First-principles data

Task: estimate the PBEsol result for BaFe2HfO6 [P4/mmm].
Answer: magnetic moment per atom 0.51 μB/atom

Q: What does PBE give for CoZnO2 [#1] (on the lattice of MnZnO2)?
A: The magnetic moment per atom is 0.00 μB/atom.

Q: What does PBEsol give for a 2D slab of VSnSe4 (-2% uniaxial strain along a shortest lattice vector)?
A: The magnetic moment per atom is 0.00 μB/atom.

Q: What does PBE+U give for Ba2MnTl2O6 [I4/mmm]?
A: The magnetic moment per atom is 0.00 μB/atom.

Task: estimate the MS2 result for MnCoB2 [#31] (+1.6% uniaxial strain along [100]).
Answer: magnetic moment per atom 0.49 μB/atom
Measurements on unstrained Co0.5Mn0.5B (alloy, Pnma) find a saturation moment per atom of 0.4245 μB (VSM).

Task: estimate the PBE result for SrMnIn2 [P4/nmm].
Answer: magnetic moment per atom 0.00 μB/atom

Task: estimate the LDA result for AuMn2NiO4 [Pmmm].
Answer: magnetic moment per atom 1.09 μB/atom

Q: What does PBE+U give for CsRb3Co2O5 [#15]?
A: The magnetic moment per atom is 0.00 μB/atom.

Task: estimate the r2SCAN result for Mn2AlB2 MAB phase [#65].
Answer: magnetic moment per atom 0.19 μB/atom

Q: What does LDA give for Fe3Co2Ni [P-3m1]?
A: The magnetic moment per atom is 1.95 μB/atom.

Q: What does PBE give for Li2NiCo3O8 [#160] (at 1.5 GPa)?
A: The magnetic moment per atom is 0.06 μB/atom.

Task: estimate the PBEsol result for CoCu [#65].
Answer: magnetic moment per atom 0.81 μB/atom

Task: estimate the PBE result for YV5Al7 [#44].
Answer: magnetic moment per atom 0.00 μB/atom

Q: What does PBEsol give for In2CdMnCl6 [#146]?
A: The magnetic moment per atom is 0.50 μB/atom.

Q: What does r2SCAN give for CaV2Al2O7 [#15]?
A: The magnetic moment per atom is 0.00 μB/atom.

Q: What does PBEsol give for a sheet of HfVSe4 (+1% biaxial strain in its plane)?
A: The magnetic moment per atom is 0.19 μB/atom.

Q: What does LDA+U give for olivine LiFePO4 (-3% biaxial strain in the (001) plane) (remark: not the ground state)?
A: The magnetic moment per atom is 0.57 μB/atom.
Experiment gives unstrained LiFePO4 (orthorhombic olivine, Pnma) a saturation moment per atom of 0.6286 μB (single crystal, in a saturating field, 5 K, pulsed-field magnetization).

Task: estimate the PBE result for VSnS4 [#65].
Answer: magnetic moment per atom 0.18 μB/atom

Task: estimate the PBE+U result for Ag2Pb2Fe3O6 [#12].
Answer: magnetic moment per atom 0.00 μB/atom

Q: What does RPBE+U give for FeAl2F9 [#164]?
A: The magnetic moment per atom is 0.42 μB/atom.

Task: estimate the LDA result for PdFe2Pt4Ni5 [#25].
Answer: magnetic moment per atom 0.87 μB/atom

Task: estimate the r2SCAN result for TiSiN [I41md] (+1.6% biaxial strain in the (001) plane, other dimensions held).
Answer: magnetic moment per atom 0.31 μB/atom

Q: What does PBEsol give for HfFe3 [#166]?
A: The magnetic moment per atom is 1.41 μB/atom.

Q: What does PBE+U give for BaSr3Mn4O12 [P-6m2]?
A: The magnetic moment per atom is 0.00 μB/atom.